Computed values

| compound | symmetry | system | experiment | functional | remark | result |
|---|---|---|---|---|---|---|
| HfO₂:Y (Pca2₁, 6.25% cation-site substitution, 1.56% of O sites vacant for charge balance) | - | film orientation (001), -3% biaxial strain, Hf₃₀Y₂O₆₃ simulation cell, one quasi-random structure | - | r2SCAN+rVV10 | not checked against measurements | lattice constant a 5.087 Å; lattice constant b 4.883 Å; lattice constant c 5.179 Å |
| D019 WIr3 | P63/mmc | - | a = 5.499, c = 4.394 Å (powder, time-of-flight neutron diffraction) | DFT-r2SCAN | - | lattice constant a 5.509 Å; lattice constant c 4.398 Å |
| rutile TiO2 with 1 Pb for Ti and 2 Ta for Ti in 8 formula units | - | lowest arrangement found, stress-free, space group Cm, the ideal rutile cell's axes a ≤ b | - | DFT (LDA) | not checked against measurements | lattice constant a 4.838 Å; lattice constant b 4.838 Å; lattice constant c 3.053 Å; volume per formula unit 35.53 Å³; largest deviation of a cell angle from 90° 6.2 degrees |
| wurtzite AlN alloyed with Ga and Y at 12.5% and 12.5% of the cation sites, respectively | - | no applied stress, one SQS realization with cell contents Al₃₆Ga₆Y₆N₄₈ | - | DFT (LDA) | not checked against measurements | lattice constant a 3.181 Å; lattice constant c 5.051 Å |
| rock-salt GaN co-doped with 12.5 at.% Zn and 12.5 at.% Si (cation basis) | - | no applied stress, one SQS realization with cell contents Ga₃₆Zn₆Si₆N₄₈ | - | r2SCAN+rVV10 | not checked against measurements | lattice constant a 4.192 Å |
| Sr-doped zinc-blende ZnO (4.17% of cations replaced) | - | no applied stress, one SQS realization with cell contents Zn₄₆Sr₂O₄₈ | - | DFT-r2SCAN | not checked against measurements | lattice constant a 4.588 Å |
| polar orthorhombic (Pca21) ZrO2 with Ni on 6.25% of the cation sites and compensating vacancies on 3.12% of the O sites | - | stress-free, one quasi-random Zr30Ni2O62 cell | - | DFT (LDA) | not checked against measurements | lattice constant a 5.182 Å; lattice constant b 5.014 Å; lattice constant c 5.042 Å |
| layered hexagonal (held flat) AlN with B on 16.7% of the cation sites | - | clamped to the wurtzite phase's (0001) plane at +2% biaxial strain, one quasi-random Al40B8N48 cell | - | DFT-PBEsol | not checked against measurements | lattice constant a 3.085 Å; lattice constant c 4.600 Å |
| wurtzite AlN alloyed with Sb at 16.7% of the cation sites | - | no applied stress, one SQS realization with cell contents Al₄₀Sb₈N₄₈ | - | r2SCAN+rVV10 | not checked against measurements | lattice constant a 3.186 Å; lattice constant c 5.131 Å |
| Y-doped zinc-blende GaN (33.3% of cations replaced) | - | no applied stress, one SQS realization with cell contents Ga₃₂Y₁₆N₄₈ | - | DFT (LDA) | not checked against measurements | lattice constant a 4.693 Å |
| Ba-doped Sr₂TiO₄ (Ruddlesden-Popper phase, 2 Sr replaced per 4 formula units) | - | lowest arrangement found, stress-free, space group Pmma, the ideal Ruddlesden-Popper cell's axes a ≤ b | - | DFT (LDA) | not checked against measurements | lattice constant a 3.864 Å; lattice constant b 3.864 Å; lattice constant c 12.566 Å; volume per formula unit 93.79 Å³; mean bond angle at the anions that join octahedra 179.1 degrees |
| wurtzite GaN with Zn on 4.17% of the cation sites and Ge on 4.17% of the cation sites | - | stress-free, one quasi-random Ga44Zn2Ge2N48 cell | - | DFT-r2SCAN | not checked against measurements | lattice constant a 3.184 Å; lattice constant c 5.187 Å |
| In-doped zinc-blende Al₀.₈₃Sc₀.₁₇N (8.33% of cations replaced) | - | no applied stress, one SQS realization with cell contents Al₃₆Sc₈In₄N₄₈ | - | DFT-PBEsol | not checked against measurements | lattice constant a 4.503 Å |
| TiO₂:Al (rutile, 2 Al_Ti + 1 V_O in 8 f.u.) | - | most stable configuration found, (001)-oriented film, 0% in-plane biaxial strain, Cm symmetry, axes of the ideal rutile cell, a ≤ b | - | r2SCAN+rVV10 | not checked against measurements | lattice constant a 4.534 Å; lattice constant b 4.534 Å; lattice constant c 2.954 Å; volume per formula unit 30.35 Å³; largest deviation of a cell angle from 90° 1.7 degrees |
| layered hexagonal (held flat) AlN with Gd on 16.7% of the cation sites | - | clamped to the wurtzite phase's (0001) plane at +2% biaxial strain, one quasi-random Al40Gd8N48 cell | - | r2SCAN+rVV10 | not checked against measurements | lattice constant a 3.292 Å; lattice constant c 4.614 Å |
| Hf₀.₅Zr₀.₅O₂:Sc (Pca2₁, 6.25% cation-site substitution, 1.56% of O sites vacant for charge balance) | - | film orientation (001), 0% biaxial strain, Hf₁₅Zr₁₅Sc₂O₆₃ simulation cell, one quasi-random structure | - | r2SCAN+rVV10 | not checked against measurements | lattice constant a 5.241 Å; lattice constant b 5.040 Å; lattice constant c 5.074 Å |